Computed values

At the r2SCAN level, Sr₂Bi₂O₇ in Imma, no. 74 shows a vibrational free energy F_vib at T = 50 K of 54 meV/atom, a vibrational free energy F_vib at T = 100 K of 52 meV/atom, a vibrational free energy F_vib at T = 200 K of 39 meV/atom, a vibrational free energy F_vib at T = 298 K of 18 meV/atom, a vibrational free energy F_vib at T = 600 K of -85 meV/atom and a vibrational free energy F_vib at T = 1000 K of -279 meV/atom. According to HSE06+SOC, holes in C14H18CdO12S2 in P-1 (remark: The holes are so heavy that they may hop rather than move in bands, which the calculation assumes) has an absolute Seebeck coefficient S(T = 600 K) at doping level N = 1e+18 cm⁻³ of 736 μV K⁻¹, an absolute Seebeck coefficient S(T = 600 K) at doping level N = 1e+19 cm⁻³ of 538 μV K⁻¹, an absolute Seebeck coefficient S(T = 600 K) at doping level N = 1e+20 cm⁻³ of 340 μV K⁻¹ and an absolute Seebeck coefficient S(T = 600 K) at doping level N = 1e+21 cm⁻³ of 141 μV K⁻¹. According to r2SCAN, InHf₃F₁₅ in R3̄c, no. 167 (calculated at 300 K) has an upper cut-off frequency enclosing 50% of the integrated spectral thermal conductivity κ(ω) for 100 nm grains of 75 cm-1 and an upper cut-off frequency enclosing 90% of the integrated spectral thermal conductivity κ(ω) for 100 nm grains of 187 cm-1. At the r²SCAN+SOC level, HfCoAs in Pnma, no. 62 (remark: The undoped crystal's own electrons and holes change the coefficient by 10 μV/K or more up to 10²¹ per cm³ at 300 K, up to 10²¹ at 600 K and up to 10²¹ at 900 K, and the second set's often at heavier doping and lower temperature too. Those values, of which some even have their sign reversed, hang on the overlap, and on giving electrons and holes the same relaxation time. r2SCAN can close a real gap. HSE06 gives these bands no gap) shows a σ_c/τ (undoped, 300 K) of 10 ×10¹⁸ per Ω m s, a σ_c/τ (undoped, 600 K) of 19 ×10¹⁸ per Ω m s and a σ_c/τ (undoped, 900 K) of 27 ×10¹⁸ per Ω m s. At the r2SCAN level, Zn2SnGeN4 in I-4 (remark: signs depend on the cell's orientation) shows a piezoelectric strain tensor component d14 of -4.0 pC/N, a piezoelectric strain tensor component d15 of -0.5 pC/N, a piezoelectric strain tensor component d31 of -0.8 pC/N and a piezoelectric strain tensor component d36 of -3.7 pC/N. At the r2SCAN level, KSrBe₂(BO₃)₂F in P6₃/m, no. 176 (calculated at 300 K) shows an upper cut-off frequency enclosing 50% of the integrated spectral thermal conductivity κ(ω) for 100 nm grains of 130 cm-1 and an upper cut-off frequency enclosing 90% of the integrated spectral thermal conductivity κ(ω) for 100 nm grains of 594 cm-1. According to r2SCAN, BaAg₂SiSe₂S₂ in C2, no. 5 has a powder SHG coefficient of 6.05 pm/V, a maximum second-order NLO coefficient d for co-polarized fundamental and SH waves of 9.90 pm/V and a Miller's delta of 0.044 pm/V. Experiment gives MnCr2O4 (Fd-3m) a volume of 10.72 Å³/atom (diffraction). At the r²SCAN+U level, manganochromite (MnCr₂O₄) shows a volume of 10.8 Å³/atom. According to r²SCAN+rVV10 and r²SCAN, BaAu₂SnSeS₃ in P1, no. 1 (remark: signs depend on the cell's orientation) has a piezoelectric strain tensor component d21 of 4.8 pC/N, a piezoelectric strain tensor component d22 of 0.7 pC/N, a piezoelectric strain tensor component d23 of -5.3 pC/N, a piezoelectric strain tensor component d24 of 6.0 pC/N, a piezoelectric strain tensor component d25 of 4.1 pC/N and a piezoelectric strain tensor component d26 of 2.8 pC/N. At the r2SCAN level, Mg₂ZnTeO₆ in R3, no. 146 (remark: signs depend on the cell's orientation) shows an electronic contribution to the Pockels coefficient r33 of 0.80 pm/V, an electronic contribution to the Pockels coefficient r13 of 0.29 pm/V, an electronic contribution to the Pockels coefficient r11 of -0.41 pm/V, an electronic contribution to the Pockels coefficient r51 of 0.29 pm/V, an electronic contribution to the Pockels coefficient r41 of 0.00 pm/V and an electronic contribution to the Pockels coefficient r22 of -0.21 pm/V. According to r2SCAN, HgGa4P4Se in R3m (at 600 K) has a lattice thermal conductivity of 2.1 W m-1 K-1, an isotope-pure lattice thermal conductivity (LTC) of 2.1 W m-1 K-1, a lattice thermal conductivity at a grain size of 100 nm of 1.8 W m-1 K-1, a lattice component of thermal diffusivity of 1.1 mm²/s, a volumetric specific heat at constant volume of 1.86 MJ/(m³ K) and a heat-capacity-weighted mean anharmonic linewidth relative to frequency (%) of 6.9. According to r2SCAN, NaYP₂S₆ in P1̄, no. 2 has a slope of E_g(T) at T = 300 K of -1.00 meV/K, a ΔE_g(ZPR) of -250 meV, a ΔE_g at 300 K relative to the static-lattice gap of -446 meV, a temperature-induced bandgap shift from 0 K to 300 K of -196 meV and a mean ε_∞ of 4.90. At the HSE06+SOC level, free holes in langasite-type Ba₃Ga₃TaSi₂O₁₄ shows an absolute Seebeck coefficient S(T = 300 K) at doping level N = 1e+18 cm⁻³ of 697 μV K⁻¹, an absolute Seebeck coefficient S(T = 300 K) at doping level N = 1e+19 cm⁻³ of 498 μV K⁻¹, an absolute Seebeck coefficient S(T = 300 K) at doping level N = 1e+20 cm⁻³ of 301 μV K⁻¹ and an absolute Seebeck coefficient S(T = 300 K) at doping level N = 1e+21 cm⁻³ of 110 μV K⁻¹. According to r2SCAN, Ag₂Sc₂HfS₆ in P3̄1m, no. 162 has a silver phonon band centre of 55 cm-1, a scandium phonon band centre of 213 cm-1, a hafnium phonon band centre of 107 cm-1 and a sulfur phonon band centre of 241 cm-1. At the r²SCAN+rVV10 level, C₁₂H₁₈ in P1̄, no. 2 (remark: without LO-TO splitting) shows a highest optical phonon frequency at Γ of 3125 cm-1. According to r²SCAN+U, RbV(HPO₃)₂ in Cmc2₁, no. 36 has a formation energy from the elements of -2.10 eV atom⁻¹.